Benchmark for C20H19ClN2O (P1)

### Volume
| source | value | notes |
|---|---|---|
| r2SCAN+rVV10 | 9.35 Å³/atom | calculated |
| experiment | 10.03 Å³/atom | 296 K, diffraction |